First-principles data

With HSE06, we obtain for tetragonal strontium gold palladium silicide (SrAuPdSi2) [I-4m2, tetragonal] a calculated band gap of 0.00 eV.

With LDA, we obtain for Sn2Si3Ge3 [Pm] (+2% uniaxial strain along [001], other dimensions held) an energy relative to the unstrained cell of 3.934 meV/atom and a uniaxial stress, positive in tension of 2.630 GPa.

Calculations on Sc2AlIn [Fm-3m] with HSE06 (remark: without LO-TO splitting) yield a highest zone-center phonon of 248 cm⁻¹.

With HSE06, we obtain for MnRhPtIn [F-43m] a calculated band gap of 0.00 eV.

Calculations on Sn4SeTe3 [P4/mmm] (on the lattice of Pb4SeTe3) with PBEsol yield a calculated band gap of 0.00 eV.

With HSE06, we obtain for rhombohedral Zr3ON [R32, rhombohedral] (remark: doubtful: it includes the strain energy of another functional's geometry) a formation energy of -1.88 eV per atom.

Calculations on cubic TiNb2V intermetallic [F-43m, cubic] with AM05 yield a volume of 16.2 Å³ per atom.

In experiments on MoS2 (R3m) at ambient pressure, the volume is 17.61 Å³/atom (diffraction). Calculations on 3R-molybdenum disulphide [R3m, rhombohedral] (at 2 GPa) with PET-MAD-S 1.6+D3(BJ) (machine-learned potential) yield a volume of 17.1 Å³ per atom.

Calculations on orthorhombic ordered W0.5Mo0.5Ru [Cmmm, orthorhombic] with r²SCAN yield a density of states within about 0.2 eV of the Fermi level of 0.957 states/eV per atom, a mean Fermi velocity of 5.226 10⁵ m/s, a Drude plasma energy (mean over directions) of 8.460 eV and a resistivity times mean free path, ρλ (mean over directions) of 4.713 10⁻¹⁶ Ω m².

With r²SCAN, we obtain for orthorhombic Mn5Fe intermetallic [Cmmm, orthorhombic] (remark: doubtful) a lowest optical phonon at the zone centre (negative if imaginary) of 171.5 cm⁻¹.

Calculations on NbPdGe [P-6m2] with LDA yield a calculated band gap of 0.00 eV.

Calculations on orthorhombic MgSbAs [I2_12_12_1, orthorhombic] with optB86b-vdW yield a formation energy of -0.26 eV per atom.

With r2SCAN+SOC, we obtain for trigonal magnesium zinc telluride (Mg5ZnTe6) [P-31m, trigonal] an energy of mixing from MgTe and ZnTe in the P63/mmc structure of 12.21 meV/atom.

With MACE-MPA-0 (machine-learned potential), we obtain for monoclinic In5N2PSbAs [Cm, monoclinic] a highest zone-centre vibration of the computed cell of 453.6 cm⁻¹ and an energy of mixing from In5N2PAs2 and In5N2PSb2 in the Imm2 structure of 1.300 meV/atom.

With r2SCAN-L, we obtain for monoclinic AgAsO3 [C2/m, monoclinic] (remark: doubtful) a hole mass (harmonic mean over directions) of 0.892 m_e.

With DD-RSH-CAM, we obtain for orthorhombic sodium palladium oxide (Na2Pd3O4) [Immm, orthorhombic] (-2% uniaxial strain along [001]) a calculated band gap of 2.81 eV.

Calculations on monoclinic Cs4MoWO4S4 [C2, monoclinic] with HSE06 yield a density of 3.886 g/cm³, a mean distance to the nearest neighbour of 2.275 Å, a lattice constant a of 12.37 Å, a lattice constant b of 7.720 Å, a lattice constant c of 10.72 Å and a β of the conventional cell of 123.1 °.

Calculations on monoclinic vanadium arsenide (VAs4) [C2/c, monoclinic] with PBEsol yield a density of states within about 0.2 eV of the Fermi level of 0.486 states/eV per atom, a shear modulus (Hill average) of 55.61 GPa, a Young's modulus (Hill average) of 139.7 GPa, a Poisson's ratio (Hill average) of 0.256, a longitudinal speed of sound in a polycrystal of 5.235 km/s and a transverse speed of sound in a polycrystal of 2.997 km/s.

With PBEsol, we obtain for Sc3Ge [Pm-3m] a density of states within about 0.2 eV of the Fermi level of 1.693 states/eV per atom, a mean Fermi velocity of 2.077 10⁵ m/s, a Drude plasma energy (mean over directions) of 3.897 eV and a resistivity times mean free path, ρλ (mean over directions) of 9.124 10⁻¹⁶ Ω m².

With PET-OMat-S (machine-learned potential), we obtain for Ti2V2C3 [I4/mmm] (remark: without LO-TO splitting) a highest zone-center phonon of 705 cm⁻¹.

With MACE-MPA-0 (machine-learned potential), we obtain for rhombohedral Mg5ZnS3Se3 [R3, rhombohedral] an elastic constant C44 of 18.28 GPa, a Poisson's ratio (Hill average) of 0.335, a longitudinal speed of sound in a polycrystal of 5.060 km/s, a transverse speed of sound in a polycrystal of 2.519 km/s and an elastic Debye temperature of 289.5 K.

Calculations on rhombohedral barium magnesium selenide (Ba4MgSe5) [R-3m, rhombohedral] with PBEsol yield an electron effective mass of 0.41 electron masses.

In experiments on unstrained MnP4 (monoclinic 8-layer (8L), C2/c), the band gap is 0.28 eV (single crystal, thermal gap, twice the resistivity activation energy, resistivity vs temperature). Calculations on 2-manganese tetraphosphide [P-1, triclinic] (-1% biaxial strain in the (010) plane) with DD-RSH-CAM (remark: doubtful: the k-points may have missed a band edge, or a crossing of bands) yield a calculated band gap of 1.91 eV.

Calculations on monoclinic Ti3WSSe7 [Pm, monoclinic] with rVV10 yield a volume of 22.1 Å³ per atom.